Simulation summary

Crystal	Symmetry	Theory	Remark	Ratio of bulk to shear moduli (K/G)	Longitudinal acoustic velocity [km/s]	Transverse acoustic velocity [km/s]	Average sound speed v$_{avg}$ [km/s]	T$_D$ [K]	κ$_L$,min [W m-1 K-1]	expt.
triclinic Nb$_5$Ta$_2$Ti$_2$	#2	DFT (r2SCAN)	metallic, and in good metals electrons carry most of the heat	4.27	4.74	2.00	2.26	258	0.71	-
wurtzite LiBr	#186	DFT (r2SCAN)	-	2.90	3.26	1.59	1.78	181	0.42	LiBr (NaCl structure, Fm-3m): longitudinal speed of sound 3.622 km/s (polycrystal, derived from elastic constants and density, VRH average), Debye temperature 249 K (298 K, from elastic constants); LiBr (rock salt, Fm-3m): transverse speed of sound 2.083 km/s (295 K, Hill average of single-crystal elastic constants, ultrasonic pulse)
Ti2Ni3Ir3	Pmmm	DFT (r2SCAN)	metallic, and in good metals electrons carry most of the heat	1.88	5.68	3.16	3.52	447	1.2	-
trigonal Pt$_2$YCaP$_2$	#164	DFT (r2SCAN)	metallic, and in good metals electrons carry most of the heat	2.38	4.66	2.42	2.71	300	0.73	-
trigonal Ga$_2$Cu$_2$CaBa	#164	DFT (r2SCAN)	metallic, and in good metals electrons carry most of the heat	4.03	3.50	1.51	1.71	178	0.45	-
rhombohedral SnPd$_3$Ca$_2$	#166	DFT (r2SCAN)	metallic, and in good metals electrons carry most of the heat	2.58	4.43	2.24	2.51	274	0.67	-
monoclinic HgAg$_2$SiSe$_2$S$_2$	#5	DFT (r2SCAN)	-	3.44	3.42	1.56	1.76	182	0.44	-
tetragonal PtLa$_5$Te$_4$	#139	r2SCAN+rVV10	metallic, and in good metals electrons carry most of the heat	2.11	3.70	2.00	2.23	208	0.42	-
tetragonal In$_8$PdMg$_2$	#123	DFT (r2SCAN)	metallic, and in good metals electrons carry most of the heat	4.06	3.18	1.37	1.55	161	0.40	-
monoclinic V$_2$Te$_3$Se	#6	r2SCAN+rVV10	metallic, and in good metals electrons carry most of the heat	1.78	3.23	1.83	2.04	209	0.46	-
tetragonal Sn$_3$Sb$_2$As	#139	r2SCAN+rVV10	metallic, and in good metals electrons carry most of the heat	1.79	4.02	2.28	2.53	252	0.53	-
tetragonal NbO$_2$	#141	DFT (r2SCAN)	metallic, and in good metals electrons carry most of the heat	2.00	7.56	4.15	4.62	604	1.7	NbO2 (I41/a): Debye temperature 591 K (single crystal, 295 K, from elastic constants, ultrasonic pulse transit times); NbO2 (tetragonal, I41/a): longitudinal speed of sound 7.877 km/s (298 K, Hill average from single-crystal constants, ultrasonic pulse), transverse speed of sound 4.069 km/s (298 K, Hill average from single-crystal constants, ultrasonic pulse)